C [Fd-3m, No. 227] | CHGNet 0.3.0 (machine-learned potential) | isotropic shear modulus μ (Hill approximation) 245.5 GPa | Young's modulus (Voigt–Reuss–Hill average) 585.8 GPa | C11 554.4 GPa | C12 199.4 GPa | C44 305.2 GPa | ν_H 0.193; vs lab value: shear modulus = 535.7 GPa (diamond, isotropic polycrystal average), Young's modulus = 1200 GPa (diamond, natural diamond), C11 = 1079 GPa (diamond, single crystal, 298 K, adiabatic), C12 = 125 GPa (diamond, 300 K), C44 = 574 GPa (diamond, single crystal, 300 K, inelastic X-ray scattering), Poisson's ratio = 0.07 (diamond, CVD)
AgInS2 [Pmm2, No. 25] | GGA-PBEsol | cell volume per atom 23.8 Å³/atom; vs lab value: AgInS2 (R-3m): volume = 19.76 Å³/atom (diffraction)
Hf4Co7Ge6 [Im-3m, No. 229], shear strain of +4.5% between the [110] and [001] directions | LDA | electronic density of states near the Fermi level (within about 0.4 eV) 0.471 states/eV per atom
BAlAsSb [R3m] | PET-OMAD-S (machine-learned potential) (remark: without LO-TO splitting) | highest optical phonon frequency at Γ 537 1/cm
Ca3Au3SbPAs [P-6], on the lattice of Ca3Ag3SbPAs | GGA-PBEsol | average nearest-neighbor distance 2.745 Å | ⟨d_NN⟩ (Au site, 12-fold coordination) 3.112 Å
SiC [Imm2, No. 44] | GFN1-xTB (tight binding) | calculated band gap 1.02 eV; vs lab value: SiC (phase not stated): band gap = 3.0 eV (indirect, at low temperature)
ordered Mg0.2Zn0.8S0.6Se0.4 [R3m, No. 160], -2.4% biaxial strain parallel to (0001) | GGA-PBEsol | (0001) out-of-plane strain 1.647 %
Ge7S2Se5 [C2/m, No. 12] | PET-MAD-S 1.6 (machine-learned potential) | frequency of the lowest Γ-point optical mode (negative values denote imaginary frequencies) -105.5 1/cm
ordered In0.5Sc0.5N [P3m1, No. 156], -1% biaxial strain parallel to (0001) | PBE0 | calculated lowest direct bandgap 3.228 eV
ZrMoN2 [P4/mmm, No. 123] | MS2 | electronic density of states near the Fermi level (within about 0.2 eV) 0.628 states/eV per atom | average electron speed at the Fermi level 4.990 10⁵ m/s
cubic BaRuO3 | AM05 (remark: doubtful) | isotropic shear modulus μ (Hill approximation) 91.78 GPa | Young's modulus (Voigt–Reuss–Hill average) 234.4 GPa | C11 288.0 GPa | C12 118.8 GPa | C44 96.90 GPa | ν_H 0.277
HfPdSe4 [P2/m] | vdW-DF | calculated band gap 0.00 eV
Fe3Ni2Co3Ga2 [P4mm, No. 99] | GGA-PBE | magnetization M 1.32 μ_B/atom
TaNb5As2P4 [Imm2] | GGA-PBEsol | cell volume per atom 16.1 Å³/atom
Mg6ZnS7 [R-3m, No. 166] | MACE-MPA-0 (machine-learned potential) | bulk elastic modulus 72 GPa
AuAgCd6 [R-3m, No. 166] | GGA-PBE | electronic density of states near the Fermi level (within about 0.2 eV) 0.286 states/eV per atom
GeSi3O8 [Pmmm], +0.8% biaxial strain in the (001) plane | vdW-DF-cx | harmonic mean of the directional hole effective masses 1.248 m_0 | strain-induced change in total energy 2.525 meV atom⁻¹ | average in-plane normal stress (+ tensile, − compressive) 5.961 GPa
NbC [Fm-3m, No. 225], at the lattice parameters of HfC | GGA-PBEsol | bulk elastic modulus 215 GPa; vs lab value: unstrained NbC (Fm-3m): bulk modulus = 300 GPa (ultrasonic)
La5YO9 [P3m1, No. 156], biaxially strained by +1.5% in the (11-20) plane, cell otherwise fixed | PBE0@PBE (remark: doubtful) | calculated band gap 6.50 eV
WIr3O8 [R-3, No. 148] | r²SCAN | electronic density of states near the Fermi level (within about 0.4 eV) 0.284 states/eV per atom
CuAu-type In0.5Ga0.5As | GGA-PBEsol | cell volume per atom 25.4 Å³/atom
Ge-IV, under 2.5 GPa | LDA | calculated band gap 0.00 eV
ZrWS4 [P2/m] | rev-vdW-DF2 | shortest Zr nearest-neighbour distance 2.540 Å | distance from Zr to its farthest first-shell neighbor 2.548 Å
ordered Zr0.5Ti0.5NbSi2 [Pmm2, No. 25], under 5 GPa | PET-OMat-S (machine-learned potential) (remark: doubtful: this method may have relaxed the cell to another structure than the given one) | cell volume per atom 15.8 Å³/atom
Sn2ZrTiO6 [Pmm2], -1.5% uniaxial strain along [010] | MACE-MPA-0 (machine-learned potential) | cell volume per atom 15.0 Å³/atom
Fe2CoCu [P2/m, No. 10] | GGA-PBE | cell volume per atom 11.6 Å³/atom
YGa4N5 [Immm, No. 71] | GGA-PBE | formation energy from the elements -0.24 eV per atom
VTaO4 [P-4m2, No. 115] | GGA-PBEsol | magnetization M 0.33 μ_B/atom
MgZnSiO4 [I212121, No. 24] | SevenNet-l3i5 (machine-learned potential) | isotropic shear modulus μ (Hill approximation) 44.04 GPa | Young's modulus (Voigt–Reuss–Hill average) 117.5 GPa | ν_H 0.334 | isotropic aggregate V_P 6.939 km s⁻¹ | polycrystalline transverse sound velocity 3.463 km s⁻¹ | Debye temperature Θ_D from the average sound velocity 508.9 K
cubic CsPbF3 [Pm-3m], +0.75% biaxial strain in the (001) plane | PBE+D3(BJ) | cell volume per atom 23.2 Å³/atom; vs lab value: unstrained CsPbF3 (Pm-3m): volume = 21.77 Å³/atom (diffraction)
Na3VO4 [I-42m, No. 121], biaxially strained by +2.4% in the (001) plane, cell otherwise fixed | GGA-PBE | static dielectric constant 6.3
Ca2FeSbO6 [P21/m, No. 11], biaxially strained by +4.5% in the (100) plane, cell otherwise fixed | GGA-PBE (remark: not the ground state) | calculated band gap 0.00 eV